First-principles data

With r²SCAN, we obtain for CrPdP (space group P-62m) (spins 120° order) a magnetic moment of 0.00 μ_B/atom.

Calculations on Co6 Ge5 Ta1 (space group Cmmm) with r²SCAN yield a magnetic moment of 0.55 μ_B/atom.

With optB86b-vdW, we obtain for Fe1 O6 Sc2 V1 (space group R3) a magnetic moment of 0.55 μ_B/atom.

Measurements on As1 Se1 U1 (P4/nmm) find a saturation moment per atom of 0.43 μB (4.2 K, spontaneous moment from easy-axis magnetisation). Calculations on As1 Se1 U1 (space group P4/nmm) with AM05 yield a magnetic moment of 0.74 μ_B/atom.

With WC, we obtain for Al1 Co2 Ir2 Ti2 Zn1 (space group P$\bar{4}$m2) a magnetic moment of 0.13 μ_B/atom.

Calculations on Mn2Co21B6 (space group Fm-3m) (at 1.5 GPa) with r²SCAN yield a magnetic moment of 1.24 μ_B/atom.

Calculations on Cr1 Pd1 Se4 (space group P2/m) (spins alternating (001) planes) with mBEEF yield a magnetic moment of 0.00 μ_B/atom.

With LDA+U, we obtain for Cu1 Dy2 Ga1 (space group P4/mmm) (-0.75% uniaxial strain along [001]) (remark: not the ground state) a magnetic moment of 2.61 μ_B/atom.

Measurements on Gd1 O3 Ti1 (Pnma) find a saturation moment per atom of 1.216 μB (single crystal, 5 K, vibrating-sample magnetometry at 9 T). With PBEsol+SOC, we obtain for Gd1 O3 Ti1 (space group P6$_{3}$/mmc) a magnetic moment of 1.35 μ_B/atom.

Calculations on CaFeCl5 (space group C2/c) with HISS (remark: not the ground state) yield a magnetic moment of 0.71 μ_B/atom.

With r²SCAN, we obtain for Co4PtCu (space group Pmm2) a magnetic moment of 1.33 μ_B/atom.

Calculations on Ba1 In1 O6 Ti2 (space group Cm) (on the lattice of BaTi2AlO6) with AM05 yield a magnetic moment of 0.08 μ_B/atom.

Calculations on AuCu3-type UPb$_{3}$ with HSE06 (remark: not the ground state; doubtful: the cell isn't fully relaxed) yield a magnetic moment of 0.75 μ_B/atom.

Calculations on Al1 Cr4 Pd1 S8 (space group F$\bar{4}$3m) (spins tetrahedral) with LDA yield a magnetic moment of 0.00 μ_B/atom.

With r²SCAN, we obtain for Cu1 Te2 V1 (space group P2$_{1}$/m) (spins up-down-up-down) a magnetic moment of 0.00 μ_B/atom.

Calculations on C$_{14}$H$_{8}$Fe$_{2}$N$_{6}$O$_{4}$S$_{4}$ (space group P$\bar{1}$) (at 8 GPa) with rVV10 yield a magnetic moment of 0.05 μ_B/atom.

With rMS-RPBEl, we obtain for Fe1 Hf1 O6 Sr2 (space group Fm$\bar{3}$m) a magnetic moment of 0.20 μ_B/atom.

With r²SCAN, we obtain for Cr2Co3Ir3 (space group Fmmm) (+0.75% uniaxial strain along [100]) (remark: doubtful) a magnetic moment of 0.04 μ_B/atom.

Calculations on Np2 Rh2 Sn1 (space group P4/mbm) (+3% uniaxial strain along [001], other dimensions held) with PBEsol yield a magnetic moment of 1.33 μ_B/atom.

With OFR2, we obtain for Cr2Al (space group P-3m1) (spins parallel) a magnetic moment of 0.00 μ_B/atom.

Calculations on Co3 Cr1 Sb4 (space group P$\bar{3}$m1) (spins up-up-down) with HSE06 yield a magnetic moment of 0.11 μ_B/atom.

With PBEsol, we obtain for Cr1 Ir1 Ti1 Zn1 (space group F$\bar{4}$3m) (spins up-up-down-down) a magnetic moment of 0.00 μ_B/atom.

Calculations on Am1 F2 O2 Rb1 (space group R$\bar{3}$m) (+1.5% biaxial strain in the (11-20) plane) with HSE12s yield a magnetic moment of 0.67 μ_B/atom.

With r²SCAN, we obtain for CrPt6Sn (space group P4/mmm) (on the lattice of CrRh6Sn) a magnetic moment of 0.40 μ_B/atom.

Calculations on NpCl3 (space group P63/m) with AM05+U+SOC yield a magnetic moment of 0.91 μ_B/atom.

With OFR2, we obtain for Ag1 Cr1 Pd2 (space group P4/mmm) a magnetic moment of 0.88 μ_B/atom.

Calculations on Au1 C1 Cr1 Sc2 (space group Cmmm) (spins parallel) with PBEsol yield a magnetic moment of 0.34 μ_B/atom.

Calculations on Ba3 Fe2 Nb1 S9 (space group P$\bar{3}$m1) with HSE06 yield a magnetic moment of 0.67 μ_B/atom.

With PBEsol, we obtain for Mn$_{3}$Si$_{2}$Te$_{6}$ (manganese silicon telluride) (space group P$\bar{3}$1c) (at 1.5 GPa) (remark: not the ground state) a magnetic moment of 1.08 μ_B/atom.

Calculations on Fe1 Lu1 O6 Sr2 (space group Fm$\bar{3}$m) (+2% biaxial strain in the (001) plane) with mBJ (remark: not the ground state) yield a magnetic moment of 0.30 μ_B/atom.

With MS-PBEl, we obtain for Cu2 In1 Mn1 Se4 (space group I$\bar{4}$2m) a magnetic moment of 0.50 μ_B/atom.

With PBEsol, we obtain for MnGeN$_{2}$ (manganese germanium nitride) (space group P6$_{3}$/mmc) a magnetic moment of 0.58 μ_B/atom.